Computed values

Mg2Be3STe4 (R3m) was studied in PET-OMat-S (machine-learned potential), where its volume equals 25.3 Å³ per atom. Within DFT-LDA, calcium fluorobromide (F-43m) is found to have a highest zone-centre vibration of the computed cell of 250.9 cm⁻¹. PrMnSi (P4/nmm) was studied in EV93, where its density of states within about 0.2 eV of the Fermi level equals 1.337 states/eV per atom, its spin polarisation near the Fermi level equals 60.27 % and its largest spin moment on one atom equals 2.017 μB. When PrMnSi (Pmmn) is measured, the ordered moment is 2.86 μB (for Mn, 2 K, neutron powder diffraction). HfSiC2 (R3m) was studied in r²SCAN (remark: doubtful), where its hole mass (harmonic mean over directions) equals 1.095 m_e. Within r²SCAN+D3(BJ)-ATM, Ba2BiNbO6 (R-3) (+2% biaxial strain in the (0001) plane) is found to have an energy relative to the unstrained cell of 9.190 meV/atom and a mean in-plane stress, positive in tension of 4.663 GPa. Within GGA-PBEsol, Y4ZnAl (P4/mmm) is found to have a lowest optical phonon at the zone centre (negative if imaginary) of 69.83 cm⁻¹. Within r²SCAN+SOC, B5N2Sb2As (Cm) is found to have an energy of formation of 0.37 eV per atom. Within r²SCAN, TaRu2Sb (P4/mmm) (on the lattice of HfRu2Sb) is found to have a density of states within about 0.2 eV of the Fermi level of 0.986 states/eV per atom, a mean Fermi velocity of 3.367 10⁵ m/s, a Drude plasma energy (mean over directions) of 5.000 eV, a Drude plasma energy (in the basal plane) of 3.761 eV, a Drude plasma energy (along c) of 6.834 eV and a resistivity times mean free path, ρλ (mean over directions) of 9.067 10⁻¹⁶ Ω m².